We ran PBEsol on BaPbHf2O6 in P4/mmm (-3% biaxial strain in the (001) plane) and found that its volume is 13.5 Å³ per atom.

When TiCrO3 in R32 (+2% biaxial strain in the (0001) plane) is calculated with PBE, the strain normal to the (0001) plane is -1.934 %.

We ran Stillinger-Weber (force field) on cubic ordered Cd0.25Zn0.75S in P-43m, no. 215 (on the lattice of CdZn3Se4) and found that its shear modulus (Hill average) is 32.67 GPa, its Young's modulus (Hill average) is 81.35 GPa, its elastic constant C11 is 88.60 GPa, its elastic constant C12 is 35.46 GPa and its elastic constant C44 is 37.51 GPa.

We ran PBE on monoclinic Hf2SnZrSi2O12 in C2, no. 5 (-3% uniaxial strain along [010], other dimensions held) and found that its calculated smallest direct gap is 4.216 eV.

We ran LDA on PrAu2Al2 in P4/nmm and found that its net moment is 0.45 μB per atom.

When tetragonal ordered ZnS0.5Se0.5 in P-4m2, no. 115 (+0.8% biaxial strain in the (110) plane) is calculated with PBE, the lowest optical phonon at the zone centre (negative if imaginary) is 78.44 cm⁻¹.

We ran PBEsol on zinc-blende SiGe in F-43m and found that its mean electron mass is 0.27 electron masses.

We ran PBEsol on monoclinic ordered Ge0.25Si0.75O2 in C2/m, no. 12 (at 6 GPa) and found that its longest distance from O to its first shell of neighbours is 1.877 Å and its change in volume is -2.067 %.

We ran rev-vdW-DF2 on trigonal Ge2InGaTe5 in P3m1, no. 156 (+2% biaxial strain in the (0001) plane, other dimensions held) and found that its energy relative to the unstrained cell is 6.281 meV/atom and its mean in-plane stress, positive in tension is 1.751 GPa.

We ran GFN1-xTB (tight binding) on monoclinic MoNbS3 in P21/m, no. 11 (+1.5% shear strain between [001] and [010]) and found that its density of states within about 0.2 eV of the Fermi level is 0.409 states/eV per atom, its energy relative to the unstrained cell is 0.467 meV/atom and its shear stress is 0.589 GPa.

We ran HSE06@PBE on CdZnS2 in Cm (+1% uniaxial strain along [001], other dimensions held) and found that its calculated band gap is 2.49 eV.

We ran r²SCAN on monoclinic Al2GaLaSb4 in Cm, no. 8 and found that its density is 5.037 g/cm³, its mean distance to the nearest neighbour is 2.715 Å, its lattice constant a is 15.36 Å, its lattice constant b is 4.490 Å, its lattice constant c is 7.171 Å and its β of the conventional cell is 92.11 °.

When BN in Fmm2 (+1.5% biaxial strain in the (010) plane, other dimensions held) is calculated with rev-vdW-DF2 (remark: without LO-TO splitting), the top optical phonon is 1261 cm⁻¹. Experimentally, unstrained BN (hexagonal, P63/mmc) has a highest zone-centre phonon of 1370 cm⁻¹ (Lorentz oscillator parameters from literature infrared data).

When Nb5FeRh10C4 in P4/m is calculated with PBE, the net moment is 0.17 μB per atom.

When trigonal cesium hexafluorotitanate(IV) in P-3m1, no. 164 (-1.2% uniaxial strain along [1-100]) is calculated with PBEsol, the energy relative to the unstrained cell is 0.389 meV/atom and the uniaxial stress, positive in tension is -0.399 GPa.

When monoclinic AlGaO3 in P21, no. 4 (+0.75% uniaxial strain along [100]) is calculated with PET-MAD-S 1.6 (machine-learned potential), the volume is 13.8 Å³ per atom.

We ran PW91 on HfZrTi2N4 in Pmmm and found that its calculated band gap is 0.00 eV.

We ran r²SCAN on rhombohedral ordered MgS0.2Te0.8 in R3m, no. 160 and found that its density is 3.523 g/cm³, its mean distance to the nearest neighbour is 2.684 Å, its lattice constant a is 4.450 Å, its lattice constant c is 54.76 Å and its mean distance from the Mg site to its 4 nearest neighbours is 2.733 Å.

When orthorhombic VTaZrSc in Pmm2, no. 25 (+0.75% biaxial strain in the (001) plane) is calculated with r²SCAN, the density of states within about 0.2 eV of the Fermi level is 0.991 states/eV per atom and the mean Fermi velocity is 3.246 10⁵ m/s.

We ran r²SCAN on Mn2Ir4HgGe in R-3m (-1.5% biaxial strain in the (0001) plane) and found that its volume is 14.5 Å³ per atom.

When full-Heusler AlRu2Ta (at 15 GPa) is calculated with PBE, the lowest optical phonon at the zone centre (negative if imaginary) is 191.9 cm⁻¹.

When monoclinic ordered Ge0.75Si0.25O2 in C2, no. 5 (-0.8% biaxial strain in the (010) plane) is calculated with PET-MAD-S 1.6+D3(BJ) (machine-learned potential), the energy relative to the unstrained cell is 0.276 meV/atom and the mean in-plane stress, positive in tension is -0.382 GPa.

When orthorhombic Zr2ScLuO7 in Imma, no. 74 is calculated with PBEsol, the energy of formation is -3.39 eV per atom.

When monoclinic ordered InP0.375As0.625 in Pm, no. 6 (Pm order with 46% unlike pairs) is calculated with PBEsol, the calculated band gap is 0.00 eV.